{"compound": "BiSb3Tl4", "space_group": "I4/mmm, #139", "method": "DFT (LDA)", "lowest zone-centre optic mode frequency (negative when imaginary) [cm⁻¹]": -67.75}
{"compound": "Au2LuRh", "space_group": "P4/mmm, #123", "system": "fixed ScRhAu2 cell", "method": "PET-OMat-S (machine-learned potential)", "lowest zone-centre optic mode frequency (negative when imaginary) [cm⁻¹]": 101.5}
{"compound": "CGe3Si3Sn", "space_group": "Pmm2, #25", "method": "DFT-r2SCAN", "lowest zone-centre optic mode frequency (negative when imaginary) [cm⁻¹]": 98.95}
{"compound": "TaRuGe", "space_group": "P-6m2", "method": "HSE12s", "lowest zone-centre optic mode frequency (negative when imaginary) [cm⁻¹]": 121.9}
{"compound": "baddeleyite titanium dioxide", "method": "r²SCAN+D3(BJ)", "lowest zone-centre optic mode frequency (negative when imaginary) [cm⁻¹]": 132.0, "orientationally averaged electronic relative permittivity εr,∞": 6.927, "isotropically averaged refractive index n(λ → ∞)": 2.632, "expt.": "TiO2 (phase not stated): refractive index = 2.584 (single crystal); TiO2 (rutile, P42/mnm): electronic permittivity = 7.33 (low temperature)"}
{"compound": "WGe5C6", "space_group": "C222", "system": "at 3 GPa", "method": "PET-OMAD-S (machine-learned potential)", "lowest zone-centre optic mode frequency (negative when imaginary) [cm⁻¹]": 136.6}
{"compound": "Al2As5Ga2In", "space_group": "I-4m2, #119", "system": "-1.5% uniaxial strain parallel to [110]", "method": "GFN1-xTB (tight binding)", "lowest zone-centre optic mode frequency (negative when imaginary) [cm⁻¹]": 26.38}
{"compound": "PtCuAl2", "space_group": "Cm", "method": "SevenNet-0 (machine-learned potential)", "lowest zone-centre optic mode frequency (negative when imaginary) [cm⁻¹]": 95.14}
{"compound": "CsRbTe2", "space_group": "Pmc21, #26", "system": "-1% (001) biaxial strain", "method": "DFT-HSE06", "lowest zone-centre optic mode frequency (negative when imaginary) [cm⁻¹]": 26.77}
{"compound": "Cd4SSeTe2", "space_group": "R3m, #160", "system": "+1% biaxial strain in (0001), no Poisson relaxation", "method": "PET-MAD-S 1.6 (machine-learned potential)", "lowest zone-centre optic mode frequency (negative when imaginary) [cm⁻¹]": 22.13}
{"compound": "HfRh2Sc", "space_group": "Fm-3m, #225", "method": "DFT-PBEsol", "lowest zone-centre optic mode frequency (negative when imaginary) [cm⁻¹]": 131.4}
{"compound": "iodyl fluoride", "space_group": "Cc, #9", "method": "r²SCAN+D3(BJ)", "remark": "doubtful: it relaxed to a cell whose proportions differ from the given one's by over 8%", "lowest zone-centre optic mode frequency (negative when imaginary) [cm⁻¹]": 90.50}
{"compound": "SSeSi", "space_group": "Ima2, #46", "system": "P = 4 GPa", "method": "r²SCAN+D3(BJ)", "lowest zone-centre optic mode frequency (negative when imaginary) [cm⁻¹]": 103.6}
{"compound": "Ge5SSe2Te2", "space_group": "R3m", "method": "DFT-PBEsol", "lowest zone-centre optic mode frequency (negative when imaginary) [cm⁻¹]": 42.22}
{"compound": "NiAs-type titanium monosulfide", "method": "PET-MAD-S 1.6 (machine-learned potential)", "lowest zone-centre optic mode frequency (negative when imaginary) [cm⁻¹]": 217.2}
{"compound": "AuCrZr2", "space_group": "Fm-3m, #225", "method": "DFT-PBEsol", "lowest zone-centre optic mode frequency (negative when imaginary) [cm⁻¹]": 131.2}
{"compound": "CsHg2Li2RbSe4", "space_group": "Cmm2, #35", "method": "DFT-r2SCAN", "lowest zone-centre optic mode frequency (negative when imaginary) [cm⁻¹]": 31.88, "orientationally averaged electronic relative permittivity εr,∞": 4.481, "isotropically averaged refractive index n(λ → ∞)": 2.117}
{"compound": "wulfenite (PbMoO4)", "space_group": "I41/a", "system": "at 6 GPa", "method": "DFT-r2SCAN", "lowest zone-centre optic mode frequency (negative when imaginary) [cm⁻¹]": 71.81, "lattice thermal conductivity (κxx + κyy + κzz)/3 at 300 K [W m⁻¹ K⁻¹]": 2.773, "phonon thermal conductivity perpendicular to the c-axis at 300 K [W m⁻¹ K⁻¹]": 2.928, "κph ∥ c at 300 K [W m⁻¹ K⁻¹]": 2.463, "directionally averaged lattice thermal conductivity at 300 K without isotope scattering [W m⁻¹ K⁻¹]": 2.780, "expt.": "PbMoO4 (I41/a) at ambient pressure: thermal conductivity = 1.5 W/(m K) (295 K, quoted from Pinnow et al.), thermal conductivity = 1.5 W/(m K) (along c); PbMoO4 (scheelite, I41/a) at ambient pressure: thermal conductivity = 1.5 W/(m K) (single crystal, 298 K)"}
{"compound": "B2 ruthenium aluminide", "system": "+0.75% (110) biaxial strain", "method": "vdW-DF3-opt2", "lowest zone-centre optic mode frequency (negative when imaginary) [cm⁻¹]": 298.2}
{"compound": "BaSrTe2", "space_group": "P4/mmm, #123", "system": "P = 3 GPa", "method": "DFT-r2SCAN", "lowest zone-centre optic mode frequency (negative when imaginary) [cm⁻¹]": 42.95, "lattice thermal conductivity (κxx + κyy + κzz)/3 at 300 K [W m⁻¹ K⁻¹]": 9.625, "phonon thermal conductivity perpendicular to the c-axis at 300 K [W m⁻¹ K⁻¹]": 10.06, "κph ∥ c at 300 K [W m⁻¹ K⁻¹]": 8.748, "directionally averaged lattice thermal conductivity at 300 K without isotope scattering [W m⁻¹ K⁻¹]": 9.880}
{"compound": "rhombohedral antimony", "system": "-3% (10-10) biaxial strain", "method": "DFT-r2SCAN", "lowest zone-centre optic mode frequency (negative when imaginary) [cm⁻¹]": 79.75}
{"compound": "ruthenium diboride", "space_group": "Pmmn, #59", "system": "-0.5% (100) biaxial strain", "method": "DFT-PBEsol", "lowest zone-centre optic mode frequency (negative when imaginary) [cm⁻¹]": 137.1}
{"compound": "AsZr2", "space_group": "I4/mmm, #139", "system": "P = 8 GPa", "method": "DFT-r2SCAN", "lowest zone-centre optic mode frequency (negative when imaginary) [cm⁻¹]": 101.0}
{"compound": "MoO8V2", "space_group": "Cmm2, #35", "system": "-1% uniaxial strain parallel to [100]", "method": "DFT-r2SCAN", "lowest zone-centre optic mode frequency (negative when imaginary) [cm⁻¹]": -98.88, "orientationally averaged electronic relative permittivity εr,∞": 5.571, "isotropically averaged refractive index n(λ → ∞)": 2.360}